First-principles data

Experiment gives BiI3 (R-3) an ionisation energy of 6.3 eV (film, ultraviolet photoelectron spectroscopy). A 2D form of rhombohedral BiI3 (2-layer) was studied in rev-vdW-DF2, where its valence band maximum below the vacuum level equals 6.53 eV.
Within PBE0, N3Sc2Y(010) surface (C2/m) (9.9 Å thick) is found to have a valence band maximum below the vacuum level of 3.69 eV.
The (100) surface of InAl2P2As (Imm2) (8.0 Å film) was studied in PBE+D3(BJ), where its valence band maximum below the vacuum level equals 5.43 eV.
Within PBEsol+D3, a sheet of Ga6Te2SSe3 (remark: doubtful) is found to have a valence band maximum below the vacuum level of 5.50 eV.